Calculations on Ti7Bi (space group I4/mmm) with MACE-MPA-0 (machine-learned potential) yield a mean atomic volume of 18.0 Å3/atom.
Calculations on the barium iridium oxide Ba₃IrO₆ (space group C2/m, no. 12) ((010)-plane biaxial strain: +1.2%) with DFT (r2SCAN) yield a mean atomic volume of 17.1 Å3/atom.
With hybrid DFT (HSE06), we obtain for Ga4Al3SbAs6 (space group R3m) a mean atomic volume of 23.8 Å3/atom.
Calculations on the silver aluminum sulfide AgAlS₂ (space group Pna2₁, no. 33) with hybrid DFT (HSE06) yield a mean atomic volume of 21.5 Å3/atom. In experiments on AgAlS2 (P3m1), the volume is 18.14 Å³/atom (diffraction).
With r2SCAN+rVV10, we obtain for Ge₂H₁₂B₂N₂ (space group P2₁/c, no. 14) (at 3 gigapascals) a mean atomic volume of 8.1 Å3/atom.
With DFT (PBEsol), we obtain for intermetallic SrMg₂Pt (space group Cmcm, no. 63) a mean atomic volume of 24.2 Å3/atom.
Calculations on intermetallic Fe₃Rh₅ (space group P4/mmm, no. 123) with PET-OMat-S (machine-learned potential) yield a mean atomic volume of 12.8 Å3/atom.
With DFT (PBEsol), we obtain for hexagonal Laves phase Mn₂Co₃Ge (space group P6₃/mmc, no. 194) ((112̄0)-plane biaxial strain: -0.5%) a mean atomic volume of 11.8 Å3/atom.
Calculations on Zr3PtGa5 (space group P-62m) with DFT (r2SCAN) yield a mean atomic volume of 17.4 Å3/atom.
With DFT (PBEsol), we obtain for intermetallic Ti₄RuFe₃ (space group I4/mmm, no. 139) ((001)-plane biaxial strain: -2.25%) a mean atomic volume of 12.4 Å3/atom.
Calculations on the magnesium cadmium telluride MgCd₃Te₄ (space group P4̄m2, no. 115) with vdW-DF-cx yield a mean atomic volume of 34.2 Å3/atom.
With PET-MAD-S 1.6 (machine-learned potential), we obtain for Ta₆CN₅ (space group Amm2, no. 38) a mean atomic volume of 11.6 Å3/atom.
Calculations on the magnesium silver fluoride Mg₂AgF₅ (space group Cmcm, no. 63) ((001)-plane biaxial strain: -2%) with HISS+SOC yield a mean atomic volume of 12.3 Å3/atom.
With r2SCAN+D3(BJ)-ATM, we obtain for C12H4I4O2S4 (space group P-1) (at 1.5 GPa) a mean atomic volume of 15.6 Å3/atom. When C12H4I4O2S4 (P-1) at ambient pressure is measured, the volume is 17.76 Å³/atom (300 K, diffraction).
With DFT (r2SCAN), we obtain for the tantalum vanadium nitride Ta₃V₃N₁₀ (space group Amm2, no. 38) ((001)-plane biaxial strain: +1%) a mean atomic volume of 11.9 Å3/atom.
With r2SCAN+rVV10, we obtain for C₆H₃Cl₃ (space group C2/c, no. 15) (at 4 gigapascals) a mean atomic volume of 11.8 Å3/atom.
Calculations on the copper rhodium bromide Cu₂RhBr₆ (space group R3̄, no. 148) with rVV10 yield a mean atomic volume of 24.3 Å3/atom.
Calculations on the nickel cobalt ruthenium silicide Ni₂Co₃RuSi₄ (space group Pmm2, no. 25) with DFT (r2SCAN) yield a mean atomic volume of 11.8 Å3/atom.
With DFT (PBEsol), we obtain for the indium aluminum arsenide InAl₂As₃ (space group Imm2, no. 44) (uniaxially strained by +1% along [001]) a mean atomic volume of 24.6 Å3/atom.
Calculations on Zn₃HgSSe₃ (space group Pm, no. 6) with hybrid DFT (HSE06) yield a mean atomic volume of 23.8 Å3/atom.
Calculations on the lithium uranium oxide LiUO₃ (space group R3̄c, no. 167) with DFT (PBEsol) yield a mean atomic volume of 12.7 Å3/atom.
Calculations on monoclinic As₂Te₃ (uniaxially strained by +3% along [001]) with r2SCAN+D3(BJ) yield a mean atomic volume of 29.6 Å3/atom. In the lab, unstrained As2Te3 (C2/m) shows a volume of 28.45 Å³/atom (diffraction).
With DFT (r2SCAN), we obtain for tetragonal SrSi₂ a mean atomic volume of 22.8 Å3/atom. As measured, it has a volume of 22.63 Å³/atom (diffraction).
With PET-OMat-S (machine-learned potential), we obtain for 1T-PdSe₂ (uniaxially strained by +1% along [11̄00]) a mean atomic volume of 20.8 Å3/atom. In experiments on unstrained PdSe2 (Pbca), the volume is 21.20 Å³/atom (diffraction).